Simulation summary

formula, symmetry, system, functional, remark, result, observed
ordered Cd₀.₅Zn₀.₅S(112̄0) surface, "R3m, #160", 3.9 Å slab, HSE06@PBE, -, ionization potential 6.80 eV, -
ordered Mg₀.₂Zn₀.₈S(112̄0) surface, "R3m, #160", 7.8 Å slab, HSEsol, -, ionization potential 6.90 eV, -
ordered Sn₀.₂₅Ge₀.₇₅S₀.₂₅Se₀.₇₅, "Pm, #6", "point defect Ga_Ge (next to 1 S and 2 Se), 1-in-12 replacement", DFT-LDA, -, total spin moment per cell 0.999 Bohr magnetons; largest atomic spin magnetic moment 0.426 Bohr magnetons, -
cubic Laves phase Mo₂Zr, -, "vanadium substitutional on molybdenum, 1-in-16 replacement", r²SCAN, -, electronic DOS in a window of about ±0.4 eV centered on the Fermi energy 0.596 states/eV per atom, -
GeC₃, "P4̄m2, #115", "point defect V_Ge⁰, 32 atoms/cell", GGA-PBEsol, -, mean radial displacement of the defect's first coordination shell (positive outward) -0.239 Å; maximum change in position of a host atom 0.433 Å, -
ordered Sn₀.₂Ge₀.₂Si₀.₆, "R3m, #160", "point defect V_Ge⁰ (site 1 of 2), vs. pure elements, 30 atoms/cell", PET-MAD-S 1.6 (machine-learned potential), -, ΔE_f 3.87 eV, -
FeCo, "R3̄m, #166", -, GGA-PBEsol, -, magnetic moment 2.05 μB per atom, "FeCo (ordered CsCl type, Pm-3m): saturation moment per atom 2.5 μB (298 K, atomically ordered, approximate value)"
ordered Al₀.₃₇₅In₀.₂₅Ga₀.₃₇₅N, "P4̄, #81", -, MACE-MPA-0 (machine-learned potential), -, v_t (polycrystal) 4.158 km s⁻¹; Debye temperature Θ_D from the average sound velocity 598.4 K, -
HgGeBr₆, -, 2D form, HSE06@PBE, -, E_vac − E_CBM 5.08 eV, -
ordered Mg₀.₆Zn₀.₄O, "C2/m, #12", -, r²SCAN, -, mean atomic volume 9.5 Å³/atom, -
chromium thiobromide, "Pmmn, #59", -, r²SCAN+rVV10, -, largest atomic spin magnetic moment 3.049 Bohr magnetons, "ordered moment 3.09 μB (orthorhombic FeOCl-type, for Cr, 1.8 K, neutron powder diffraction)"
MgHfN2, I-42d, "(110) surface, 8.6 Å film", r²SCAN, doubtful: it includes the strain energy of another functional's geometry, surface energy γ 1.97 J m⁻², -
NiCuAl3, P3m1, "(11-20) surface, 8.1 Å film", GGA-PBE, -, work function 4.58 eV, -
Mg3SeTe2, P63mc, "(10-10) surface, 3.9 Å film", HSE06@PBE, -, calculated VBM–CBM gap 3.40 eV, -
cubic barium metastannate, "Pm3̄m, #221", -, r²SCAN, -, longitudinal sound velocity v_l (polycrystalline) 6.429 km s⁻¹; v_t (polycrystal) 3.791 km s⁻¹; Debye temperature Θ_D from the average sound velocity 517.2 K, "longitudinal speed of sound 6150 m/s (cubic perovskite), transverse speed of sound 3.81 km/s (at 95% of the theoretical density, at room temperature, by ultrasonic pulse-echo, on a sintered polycrystal), Debye temperature 522 K (cubic, ceramic, from elastic constants)"
SnTiS₄(1 1 0) surface, "Imma, #74", 5.1 Å slab, r²SCAN, -, calculated VBM–CBM gap 1.14 eV, -
boron nitride, "Fmm2, #42", "2D form, 3L", WC, -, calculated direct band gap 4.088 eV, "BN (hexagonal layered, P63/mmc): smallest direct gap 6.36 eV (film, 300 K, photocurrent excitation spectroscopy)"
marcasite-type osmium diphosphide(0 1 0) surface, -, 5.9 Å slab, r²SCAN, -, surface energy γ 1.96 J m⁻², -
CuAgMg₂As₂, "P4̄m2, #115", -, vdW-DF2, -, electronic DOS in a window of about ±0.2 eV centered on the Fermi energy 0.070 states/eV per atom, -
HfTiN2, P1, "neutral Ti vacancy (site 1 of 3), 24-atom cell, from the pure elements", GGA-PBE, -, ΔE_f 2.46 eV, -
AgReO4, I41/a, "(001) surface, 5.7 Å film", GGA-PBEsol, -, surface energy γ 0.20 J m⁻², -
ordered Si₀.₅Ge₀.₅, "P3m1, #156", "point defect Al_Si (site 2 of 6), 1-in-18 replacement", DFT-LDA, doubtful, calculated largest E_g near the Fermi energy 0.282 eV; calculated HOMO-LUMO energy gap ΔE_HL 0.000 eV, "Si0.5Ge0.5 (alloy, amorphous): optical gap 1.45 eV (film, hydrogenated a-Si,Ge:H, about 50 at.% Ge, glow discharge, Tauc plot)"
Al₂AsN, "Cm, #8", -, r²SCAN, -, unit-cell parameter a 12.89 Å; lattice constant b 3.559 Å; c-axis lattice parameter 6.118 Å, -
Co₂MoB₄(0 0 1) surface, "Immm, #71", 6.2 Å slab, r²SCAN, -, work function 5.10 eV, -
4H-gallium monoselenide, -, "2D form, 1-layer", PBE+D3(BJ), -, electron effective mass 0.16 m₀, -
Pd₂RhIr(0 1 0) surface, "C2/m, #12", 4.1 Å slab, PET-OMAD-S (machine-learned potential), -, surface energy γ 2.35 J m⁻², -
WSeTe, "P6₃mc, #186", "2D form, 1-layer", r²SCAN, -, calculated VBM–CBM gap 1.57 eV, -
BaCa, Pm-3m, "(110) surface, 19.6 Å film", GGA-PBEsol, -, electronic DOS in a window of about ±0.2 eV centered on the Fermi energy 1.672 states/eV per atom, -
P2-type sodium cobalt oxide, -, "point defect Zn_Co, 1-in-8 replacement", GGA-PBE, -, largest atomic spin magnetic moment 0.240 Bohr magnetons, -
Al4P3As, R3m, "(11-20) surface, 3.9 Å film", GGA-PBE, -, average nearest-neighbor distance 2.320 Å; film thickness (nucleus to nucleus) 2.632 Å; shortest nearest-neighbor distance 2.300 Å, -
HfMoAs2, Imm2, -, GGA-PBE, "doubtful: the average over energy may be far from the value at the Fermi level itself, and can even change the other way", electronic DOS in a window of about ±0.4 eV centered on the Fermi energy 0.273 states/eV per atom, -
Al₃Ni₂Co(1 0 0) surface, "Cmmm, #65", 4.0 Å slab, GGA-PBEsol, -, electronic DOS in a window of about ±0.2 eV centered on the Fermi energy 0.793 states/eV per atom, -